Calculations on CuIn3Se5 in P1 with AMSET without the carriers' screening of phonons (r2SCAN's bands fitted to HSE06's, with spin-orbit coupling) yield a relative contribution of polar optical phonons to electron scattering in the pure crystal at 600 K of 96 %, an AMSET n-type PF_best/PF_worst at 600 K and the optimal doping for the best axis of 1.2, an n-type PF_max at 600 K (AMSET, best axis) of 5.7 μW/(cm K²), an electron conductivity σ_n at 600 K (10¹⁹ electrons/cm³, AMSET) of 230 S/cm and an electron mobility at n = 10¹⁹ cm⁻³ and 600 K (AMSET) of 144 cm² V⁻¹ s⁻¹.
Calculations on cubic MgNbRuIn in F-43m with r2SCAN+rVV10 yield a computed band gap of 0.7 eV.
Calculations on orthorhombic BIT in Aea2 with r2SCAN yield an enthalpy of formation of -2.3 eV per atom.
With HSE06, we obtain for rhombohedral ZnInPS in R3m a computed band gap of 1.7 eV.
With G0W0 with spin-orbit coupling, we obtain for triclinic Sr4GeSiB4O14 in P1 a computed band gap of 7.4 eV.
With PBEsol, we obtain for Hf3Ir4Al in P4/mmm a modulus of rigidity of 94 GPa and a Young's modulus E of 248 GPa.
With r2SCAN, we obtain for PmPd2Tl in Fm-3m (remark: 4f levels left out) a computed band gap of 0.0 eV.
Calculations on the (11-26) surface of rhombohedral Ag2PdO3 in R32 with r2SCAN (remark: perhaps lowered by a distortion) yield a surface formation energy of 0.8 J m-2.
Calculations on tetragonal Th5AlSi2 in I4/mcm with r2SCAN (remark: the magnetic order is undecided) yield a magnetic moment per atom of 0.1 μB per atom.
Calculations on monoclinic cobalt monogermanide with PBEsol yield a magnetic moment per atom of 0.0 μB per atom.
Calculations on cubic Nb3Mo in Fm-3m (spin-orbit: if heavy) with phonons alone in r2SCAN, at 300 K yield a ρ_ph(300 K) of 11.73 micro-ohm cm and an electron mean free path λ at 300 K (r2SCAN, with any SOC correction) of 4.8 nm.
With HSE06+D3, we obtain for trigonal silicon(IV) selenide in P-3m1 a magnetic moment per atom of 0.0 μB per atom.
With SCAN, we obtain for hexagonal Sr2Hg3CdO6 in P63/mcm a computed lowest direct bandgap of 2.32 eV.
With r2SCAN, we obtain for C1b MnPtSn a cell volume per atom of 20 A^3/atom. Measurements on it find a volume of 20.48 Å³/atom (diffraction).
With r2SCAN's bands fitted to HSE06's (with spin-orbit coupling), we obtain for HgAs2 in P41212 (temperature: 600, bands: hse06, carriers: electrons, doping: 19) a band-gap energy of the bands employed, from HSE06 with spin-orbit coupling (SOC) of 0.68 eV.
Calculations on lithium niobite (LiNbO2) with r2SCAN with independent particles and HSE06's gap yield a difference in optical absorption threshold between polarizations of 0.53 eV, an independent-particle electronic dielectric constant of 7.79, a photovoltaic efficiency limit for an absorber thickness of 500 nm of 14.2 % and an α at λ = 589 nm of 0.00 per μm.
With r2SCAN+rVV10, we obtain for orthorhombic CaSn2S4 in Cmmm a magnetic moment per atom of 0.0 μB per atom.
Calculations on gamma-copper divanadate with Boltzmann equation in r2SCAN+U (remark: without scattering by spins) yield a ratio of maximum to minimum directional lattice thermal conductivity at 300 K from the Boltzmann transport equation with r2SCAN+U of 1.69, a lattice thermal conductivity along the least conductive direction at 300 K (BTE, r2SCAN+U) of 2.22 W/mK and an average lattice thermal conductivity at 300 K (r2SCAN+U) of 2.77 W/mK.
With r2SCAN with the gap of HSE06, with independent particles, we obtain for Ba3RuH6O in P4/mbm a thin-film extinction coefficient (k) at λ = 193 nm of 1.26 and a film refractive index at 193 nm of 2.33.
Calculations on rhombohedral LaBiO3 in R-3 (carriers: electrons) with PBEsol, with HSE06's band energies yield a μ_e (best axis, full e–ph matrix elements) of 24 cm² V⁻¹ s⁻¹, a μ_n in the basal plane of a hexagonal, trigonal or tetragonal structure of 24 cm² V⁻¹ s⁻¹, a μ_n (∥ c) of 22 cm² V⁻¹ s⁻¹, a weighted electron mobility μ(m*_DOS/m_e)^(3/2) of 70 cm² V⁻¹ s⁻¹, an electron momentum relaxation time of 11 fs and an n-type Seebeck coefficient magnitude predicted by that model for 10¹⁸ carriers/cm³ of 540 μV K⁻¹.
Calculations on ZrAg2 in I4/mmm with r2SCAN yield a largest local moment of 0.37 μ_B, a spontaneous magnetization of 0.00 T, an unsigned degree of spin polarisation at E_F of 0.00 % and an E(lowest non-FM order) − E(FM) of -7 meV per magnetic atom.
With HSE06, we obtain for monoclinic Ru2AlP in P21 a computed lowest direct bandgap of 0.69 eV.
Calculations on rhombohedral KNaTaWO6 in R3m with PBEsol yield an enthalpy of formation of -2.5 eV per atom.
With HSE06, we obtain for AlTi2AsO8 in C222 (temperature: 300) a largest eigenvalue of the κ_l tensor at 300 K (HSE06 + BTE) of 19.63 W/mK, a κ_L,avg (300 K, isotopically pure, BTE, HSE06) of 19.10 W/mK, a τ_4ph⁻¹/τ_tot⁻¹ for heat-carrying phonons at T = 300 K (HSE06, Boltzmann equation) of 3.8 %, a mean free path above which phonons carry half of the heat at 300 K (Boltzmann transport, HSE06) of 71.8 nm, a lattice thermal conductivity κ_a at 300 K (Boltzmann transport, HSE06 hybrid functional) of 18.25 W/mK and a b-axis lattice thermal conductivity at 300 K (HSE06, phonon BTE) of 19.22 W/mK.
With r2SCAN+D4 with independent particles and HSE06's gap, at 589 nm, we obtain for tetragonal germanium disulphide in P42/nmc a double refraction at 589 nm (if that is longer than the direct-gap wavelength) of 0.005 and a refractive index n at 589 nm (below the direct band gap) of 2.52.
Calculations on orthorhombic TeSeO4 in Pbam with the Bethe-Salpeter equation (on r2SCAN's bands) yield an E_b^BSE (lowest singlet exciton) of 0.518 eV, an energy separation from S_1 to the first bright excitonic state of 0.000 meV, a splitting between the lowest singlet and the first non-dark singlet of 0.000 meV, a total oscillator strength of the first bright excitonic transition of 1.61 per nm³, a lowest bright exciton oscillator strength for optimally polarised light of 4.8 per nm³ and an exciton singlet–triplet splitting of 437.2 meV.
With vdW-DF-cx, we obtain for monoclinic HfNb2Te9 in P21/m a magnetic moment per atom of 0.0 μB per atom.
Calculations on rhombohedral Mo8BS16Cl3 in R32 (carriers: electrons, per-atom: 0.05) with r2SCAN yield a r2SCAN superconducting transition temperature at a doping of 0.05 electrons per atom of 20.4 K, a superconducting T_c from an anisotropic r2SCAN calculation with 0.05 extra electrons/atom of 20.2 K, an EPC constant λ at an n-type doping level of 0.05 electrons/atom (r2SCAN) of 1.74 and an Allen-Dynes logarithmic average frequency ω_ln for n-type doping of 0.05 carriers per atom, calculated with r2SCAN of 12.2 meV.
Calculations on Ta2V4O9 in R-3c with r2SCAN+U yield a modulus of rigidity of 101 GPa and a Young's modulus E of 259 GPa.
With r2SCAN, we obtain for Ba2Sn3O8 in R-3m a magnetic moment per atom of 0.0 μB per atom.
Calculations on tetragonal InAlSe2 in I4/mcm with r2SCAN+rVV10 yield a theoretical density of 4.91 g/cm3, an energy relative to competing phases of 50 meV atom⁻¹ and a cohesive energy E_c of 3.73 eV per atom.
With r2SCAN, we obtain for cubic SmLu3O6 in Ia-3 a theoretical density of 8.85 g/cm3 and an energy relative to competing phases of 18 meV atom⁻¹.